Computed values

formula & space group & case & theory & calculated band gap [eV] & experimental value \\
\hline
SnHfSiO6 & P2 & - & HSE06@PBE & 5.37 & - \\
TaMoCo$_{3}$Ni$_{3}$ & Pm & -1.5% (001) biaxial strain & DFT (PBE) & 0.00 & - \\
MgZrO3 & R3c & - & r2SCAN meta-GGA & 5.31 & - \\
LiFe$_{6}$Ga$_{4}$ & R$\bar{3}$m & -4.5% (0001) biaxial strain & WC & 0.00 & - \\
ordered Zn$_{0.5}$Hg$_{0.5}$I$_{2}$ & P$\bar{4}$m2 & +1.2% (001) biaxial strain & DFT-LDA & 1.28 & - \\
ScTlS2 & P63/mmc & +3.6% shear strain between [0001] and [1-100] & DFT-LDA & 0.73 & unstrained ScTlS2 (P63/mmc): band gap = 1.51 eV (optical) \\
AlB$_{2}$N$_{3}$ & P6$_{3}$mc & +0.5% (0001) biaxial strain & HSE06@PBE & 5.23 & - \\
VW2N3 & R32 & R32 order with 58% unlike pairs & DFT-LDA & 0.00 & - \\
Pb$_{4}$C$_{3}$Ge & Amm2 & - & rev-vdW-DF2 & 0.00 & - \\
RuPdPtNi & Pmmm & fixed RuCoPtNi cell & vdW-DF-cx & 0.00 & - \\
Sc2Ge2Se5 & - & sheet & HSE06 hybrid DFT & 1.20 & - \\
ordered In$_{0.5}$Sc$_{0.5}$N & P3m1 & at 6 gigapascals & HSE06 hybrid DFT & 2.55 & - \\
Bi$_{2}$O$_{2}$Se & I4/mmm & uniaxial strain ∥ [001]: +4.5%, transverse dimensions constant & PBE+D3(BJ) & 0.46 & - \\
GeSi$_{2}$O$_{6}$ & C222 & at 3 gigapascals & GLLB-SC & 8.25 & - \\
TiPt$_{2}$NiSi$_{4}$ & Pm & +2% uniaxial strain parallel to [010] & DFT (PBE) & 0.00 & - \\
rock-salt PbSe & Fm-3m & - & GW (G0W0@PBE) & 0.60 & band gap = 0.26 eV (295 K, optical absorption edge) \\